Computed values

monoclinic manganese(II) bromide (MnBr₂) [C2/m], +1.5% shear strain between [010] and [001] by DFT-LDA => net magnetic moment μ 0.00 μB/atom
alpha-germanium nitride by PET-OMAD-S (machine-learned potential) => volume 12.4 Å³/atom
tin monosulfide (SnS), two-dimensional (2D) nanosheet, +1.5% biaxial strain in its plane by HSE03 => ionization potential (IP) 4.81 eV
hcp rhodium by r²SCAN => volume 13.8 Å³/atom [experiment: Rh (Fm-3m): volume 13.75 Å³/atom (diffraction)]